DFT results

| Compound | Symmetry | System | experiment | Theory | Remark | Result |
|---|---|---|---|---|---|---|
| Al₂NiPt(100) slab | P2₁ | 9.5-Å-thick slab | - | r²SCAN+rVV10 | doubtful: it includes the strain energy of another functional's geometry | surface energy 2.0 J/m² |
| Na₉Ba(11-20) slab | P-6m2 | 5.8-Å-thick slab | - | WC | - | density of states within about 0.2 eV of the Fermi level 0.554 states/eV per atom |
| MgZn2Se3 | P3m1 | (11-20) surface, 4.1 Å film | - | DFT (PBEsol) | - | ionization potential 5.9 eV |
| Fe2TeO6 | P42/mnm | - | ordered moment 4.19 μB (powder, for Fe, 4.2 K, neutron diffraction) | r2SCAN meta-GGA | not the ground state | density of states within about 0.4 eV of the Fermi level 0.287 states/eV per atom; spin polarisation near the Fermi level 22.99 %; largest spin moment on one atom 3.615 μB |
| InGaO3 | R32 | - | InGaO3 (β-Ga2O3 type, C2/m): band gap 3.3 eV (approximate) | HSE06@PBE | - | calculated widest gap near the Fermi level 2.960 eV; calculated gap between filled and empty levels 2.960 eV |
| BiAgCs₂IBr₅ | I4mm | - | - | DFT (PBEsol) | - | formation energy -1.2 eV per atom |
| L10 CuNi(110) slab | - | 3.5-Å-thick slab | - | DFT (PBEsol) | - | mean distance to the nearest neighbour 2.388 Å; distance between the film's outermost nuclei 1.764 Å; shortest distance between two atoms 2.345 Å |
| Fe₃Mn₃Si₂ | R3m | Al_Si defect (next to 6 Fe and 2 Mn), substitution level 1/8 | - | DFT (PBE) | doubtful | density of states within about 0.4 eV of the Fermi level 0.778 states/eV per atom; spin polarisation near the Fermi level 48.62 %; net spin moment of the cell 19.21 μB; largest spin moment on one atom 2.415 μB |